{"formula": "LiLaO2", "sg": "R-3m", "xc": "DFT-PBEsol", "static dielectric constant": 14.5}
{"formula": "CaLa2Hg3", "sg": "P4/mmm", "xc": "DFT (LDA)", "average DOS within approximately ±0.2 eV of the Fermi level [states/eV per atom]": 1.010}
{"formula": "Ti2CuAl3", "sg": "R-3m", "case": "+2.25% (11-20) biaxial strain", "xc": "DFT-r2SCAN", "volume [Å3/atom]": 15.7}
{"formula": "In3Al2AsSb4", "sg": "R3m", "xc": "DFT-PBEsol", "C44 [GPa]": 21.36, "ν_VRH": 0.288, "Vickers hardness (empirical model) [GPa]": 3.639, "longitudinal wave speed cL in a polycrystal [km/s]": 3.970, "speed of sound (shear waves, polycrystal) [km/s]": 2.166, "elastic Debye temperature θD [K]": 228.8}
{"formula": "Cs3Bi3SeS5", "sg": "Cm", "xc": "DFT-PBEsol", "speed of sound (shear waves, polycrystal) [km/s]": 1.856, "elastic Debye temperature θD [K]": 197.7, "harmonic mean of the directional hole effective masses [mₑ]": 1.513}
{"formula": "Mg4S2SeTe", "sg": "Amm2", "xc": "MS-PBEl", "E_form [eV atom⁻¹]": -1.26}
{"formula": "chalcopyrite copper gallium disulfide", "sg": "I-42d", "xc": "DFT (LDA)", "lowest zone-centre optic mode frequency (negative when imaginary) [1/cm]": 88.78}
{"formula": "IrAl4", "sg": "R-3m", "xc": "DFT-HSE06", "E_form [eV atom⁻¹]": -0.32}
{"formula": "Pb2MgN6C6O6", "sg": "R-3", "case": "at the lattice parameters of Ba2MgN6C6O6", "xc": "MACE-MPA-0 (machine-learned potential)", "remark": "without LO-TO splitting", "highest phonon wavenumber at q = 0 (without LO–TO splitting) [1/cm]": 1460}
{"formula": "Hf3TaN4", "sg": "Pmm2", "case": "+2.25% strain applied along the [100] axis", "xc": "TASK", "average DOS within approximately ±0.2 eV of the Fermi level [states/eV per atom]": 0.285}
{"formula": "Si3GeN4O2", "sg": "P1", "xc": "DFT (LDA)", "remark": "doubtful: it includes the strain energy of another functional's geometry", "energy of mixing ΔE_mix (reference states: Ge2N2O and Si2N2O, both in space group Cc) [meV per atom]": 4.030}
{"formula": "ZnWO4 (zinc tungsten oxide)", "sg": "C2/c", "xc": "r²SCAN+rVV10", "lowest zone-centre optic mode frequency (negative when imaginary) [1/cm]": 70.38}
{"formula": "Al2Cu3Ge", "sg": "R-3m", "xc": "DFT-PBEsol", "remark": "without LO-TO splitting", "highest phonon wavenumber at q = 0 (without LO–TO splitting) [1/cm]": 341}
{"formula": "2H-ScCuO2", "sg": "P6_3/mmc", "experiment": "a = 3.223, c = 11.413 Å", "xc": "DFT-r2SCAN", "lattice parameter a [Å]": 3.225, "c lattice constant [Å]": 11.39, "calculated density [g/cm^3]": 4.547, "mean NN distance [Å]": 1.902, "minimum distance from Sc to its nearest neighbors [Å]": 2.123, "d_max from Sc to its first coordination shell [Å]": 2.123}
{"formula": "Ga4PAsSb2", "sg": "Pmm2", "xc": "rev-vdW-DF2", "theoretical energy gap [eV]": 0.00}
{"formula": "Ga8NP7", "sg": "P-4m2", "case": "at the lattice parameters of Al8NP7", "xc": "evGW0@r²SCAN", "theoretical minimum direct band gap [eV]": 1.383}
{"formula": "Au3TaTe4", "sg": "P-43m", "xc": "DFT (LDA)", "lowest zone-centre optic mode frequency (negative when imaginary) [1/cm]": 38.09}
{"formula": "Sb2S3", "sg": "P21/c", "xc": "PET-OMat-S+D3(BJ) (machine-learned potential)", "remark": "doubtful: it relaxed to a cell whose proportions differ from the given one's by over 8%", "lowest zone-centre optic mode frequency (negative when imaginary) [1/cm]": 27.22}
{"formula": "Ru4Al3Ga", "sg": "Im-3m", "xc": "PET-OMAD-S (machine-learned potential)", "volume [Å3/atom]": 13.2}
{"formula": "HfTaZn2", "sg": "P4/mmm", "xc": "PET-OMat-S (machine-learned potential)", "lowest zone-centre optic mode frequency (negative when imaginary) [1/cm]": 98.56}
{"formula": "SrCaPd2O6", "sg": "Amm2", "xc": "mBEEF", "E_form [eV atom⁻¹]": -1.72}
{"formula": "WMoIrCo", "sg": "Pmmm", "xc": "PET-OMat-S (machine-learned potential)", "remark": "without LO-TO splitting", "highest phonon wavenumber at q = 0 (without LO–TO splitting) [1/cm]": 212}
{"formula": "SrPbAlNbO6", "sg": "F-43m", "xc": "DFT-HSE06", "remark": "doubtful: the cell and its end members may not have kept one structure", "energy of mixing ΔE_mix (reference states: Sr2AlNbO6 and Pb2AlNbO6, both in space group Fm-3m) [meV per atom]": -0.524}
{"formula": "WMoRu2", "sg": "P4/mmm", "xc": "PET-OMAD-S (machine-learned potential)", "C44 [GPa]": 133.0, "ν_VRH": 0.343, "longitudinal wave speed cL in a polycrystal [km/s]": 5.654, "speed of sound (shear waves, polycrystal) [km/s]": 2.766, "elastic Debye temperature θD [K]": 379.8}
{"formula": "Pd2AgB", "sg": "R3m", "xc": "DFT-r2SCAN", "lattice parameter a [Å]": 3.097, "c lattice constant [Å]": 20.33, "calculated density [g/cm^3]": 9.784, "mean NN distance [Å]": 2.307}
{"formula": "Hf2ZrTiN4", "sg": "Pmmm", "xc": "DFT-PBEsol", "average DOS within approximately ±0.2 eV of the Fermi level [states/eV per atom]": 0.352}
{"formula": "TaCoSn", "sg": "F-43m", "case": "at the lattice parameters of VCoSn", "xc": "rSCAN", "maximum atom-resolved spin moment [Bohr magnetons]": 0.000}
{"formula": "HgHf2Ti", "sg": "P4/mmm", "xc": "DFT-HSE06", "B0 [GPa]": 111}
{"formula": "LaNbAl4", "sg": "F-43m", "xc": "MACE-MPA-0 (machine-learned potential)", "polycrystalline shear modulus in the Voigt-Reuss-Hill approximation [GPa]": 57.74, "Young's modulus (Voigt–Reuss–Hill average) [GPa]": 145.8, "C11 [GPa]": 173.5, "C12 [GPa]": 66.80, "C44 [GPa]": 60.86, "ν_VRH": 0.263}
{"formula": "NaTl3Br4", "sg": "Cmmm", "case": "+1% strain applied along the [010] axis", "xc": "DFT-r2SCAN", "d_max from Na to its first coordination shell [Å]": 3.123, "average transverse strain [%]": -0.142}
{"formula": "Ca2Y2AgAuTe6", "sg": "Amm2", "xc": "DFT-r2SCAN", "remark": "doubtful", "mean electronic dielectric constant ε∞": 8.964, "directionally averaged long-wavelength refractive index": 2.994}
{"formula": "YV2Sn2", "sg": "I4/mmm", "xc": "DFT-PBEsol", "lowest zone-centre optic mode frequency (negative when imaginary) [1/cm]": 64.37}